With r2SCAN, we obtain for neutral V(La) (3-fold site) in tetragonal ordered La4Ge2.5Sn0.5 [I-4, #82] (supercell of 28 atoms) a density of states within about 0.4 eV of the Fermi energy of 0.629 states/eV per atom.

With PET-OMat-S (machine-learned potential), we obtain for cubic CoIrHfSc [F-43m, #216] (remark: without LO-TO splitting) a highest phonon wavenumber at q = 0 (without LO–TO splitting) of 245 1/cm.

With HSE06, we obtain for tetragonal NiTi [P4/nmm, #129] a density of states within about 0.4 eV of the Fermi energy of 0.749 states/eV per atom.

Calculations on the (10-10) face of trigonal AgBa2 [P-3m1, #164] (12.3 Å thick film) with HSE06 (remark: doubtful) yield a density of states within about 0.2 eV of the Fermi energy of 0.801 states/eV per atom.

Calculations on monoclinic Nb2AlC [Cm, #8] with r2SCAN+SOC yield an atomic volume of 14.6 Å3/atom.

With HSE06, we obtain for Ti(Ag) in trigonal AlAgS2 [P3m1, #156] (1 in every 9 substituted) a computed largest gap near E_F of 1.444 eV, a computed E_LUMO − E_HOMO of 0.664 eV, a net spin magnetisation per cell of 3 Bohr magnetons and a largest local magnetic moment (spin contribution) of 1.839 Bohr magnetons. In the lab, AlAgS2 (I-42d) shows a band gap of 3.19 eV (the energy of the direct band-edge exciton, at 300 K, by thermoreflectance spectroscopy, on a single crystal).

With HSE12s, we obtain for the (001) surface of NiAl12 [Im-3] (7.5 Å film) a vacuum work function of 4.04 eV.

With HSE12s, we obtain for the (10-11) face of rhombohedral Ga8Pt6Si [R-3, #148] (11.7 Å thick film) a vacuum work function of 4.72 eV.